Computed values

a learned potential, at 300 K with vibrations, on a structure that the potential relaxed and DFT didn't run on K₂BaTe₂ (space group No. 164) finished: finite-temperature volume V at 300 K (MLIP, vibrations included) = 42.92 Å³/atom
a learned potential, at 300 K with vibrations, on a structure that the potential relaxed and DFT didn't run on V₈O (space group No. 136) finished: finite-temperature volume V at 300 K (MLIP, vibrations included) = 12.76 Å³/atom
a learned potential, at 300 K with vibrations, on a structure that the potential relaxed and DFT didn't run on Cd₃AsI₃ (space group No. 25) finished: finite-temperature volume V at 300 K (MLIP, vibrations included) = 36.08 Å³/atom
a learned potential, at 300 K with vibrations, on a structure that the potential relaxed and DFT didn't run on Hf₁₄Bi (space group No. 148) finished: finite-temperature volume V at 300 K (MLIP, vibrations included) = 22.67 Å³/atom
a learned potential, at 300 K with vibrations, on a structure that the potential relaxed and DFT didn't run on SmNbO4 (space group I41/amd) finished: finite-temperature volume V at 300 K (MLIP, vibrations included) = 15.23 Å³/atom
a learned potential, at 300 K with vibrations, on a structure that the potential relaxed and DFT didn't run on Zr₃In (space group No. 221) finished: finite-temperature volume V at 300 K (MLIP, vibrations included) = 21.99 Å³/atom; vs experimental value: volume = 22.18 Å³/atom (diffraction)
a learned potential, at 300 K with vibrations, on a structure that the potential relaxed and DFT didn't run on Rb₅Mn₆F₁₇ (space group No. 71) finished: finite-temperature volume V at 300 K (MLIP, vibrations included) = 16.08 Å³/atom
a learned potential, at 300 K with vibrations, on a structure that the potential relaxed and DFT didn't run on NiZnGe (space group No. 216) finished: finite-temperature volume V at 300 K (MLIP, vibrations included) = 14.84 Å³/atom